Computed values

When tetragonal CuIn₅ in I4/mcm, tetragonal is calculated with DFT-PBEsol, the bulk modulus B_0 is 54 GPa. When monoclinic WMo₂Se₄Te₂ in Cm, monoclinic is calculated with PET-OMat-S+D3(BJ) (machine-learned potential), the bulk modulus B_0 is 55 GPa. When orthorhombic iron disulfide is calculated with DFT (r2SCAN), the bulk modulus B_0 is 155 GPa. In the lab, it shows a bulk modulus of 146.5 GPa (powder, high-pressure X-ray diffraction). When monoclinic SrCuBiSe₃ in P2₁/m, monoclinic is calculated with DFT-PBEsol, the bulk modulus B_0 is 46 GPa. We ran MACE-MPA-0 (machine-learned potential) on monoclinic Nb₁₀Mo in C2/m, monoclinic and found that its bulk modulus B_0 is 185 GPa. When monoclinic Al₅N₂PSbAs in Cm, monoclinic is calculated with SevenNet-l3i5 (machine-learned potential), the bulk modulus B_0 is 68 GPa. When orthorhombic MgZnTe₂ in Pmn2₁, orthorhombic is calculated with DFT (r2SCAN), the bulk modulus B_0 is 43 GPa. We ran EAM (force field) on hexagonal TiCuAl in P6̄m2, hexagonal (remark: doubtful: it relaxed to a cell whose proportions differ from the given one's by over 8%) and found that its bulk modulus B_0 is 57 GPa. When orthorhombic Nb₄VW₃ in Cmmm, orthorhombic is calculated with MACE-MPA-0 (machine-learned potential), the bulk modulus B_0 is 238 GPa. When tetragonal In₂CS in P4̄m2, tetragonal is calculated with DFT (LDA), the bulk modulus B_0 is 89 GPa. We ran DFT-PBEsol on orthorhombic Cu₂GeSSe₂ in Imm2, orthorhombic and found that its bulk modulus B_0 is 75 GPa. When rhombohedral In₆NP₄As in R3, rhombohedral is calculated with PET-OMAD-S (machine-learned potential), the bulk modulus B_0 is 68 GPa.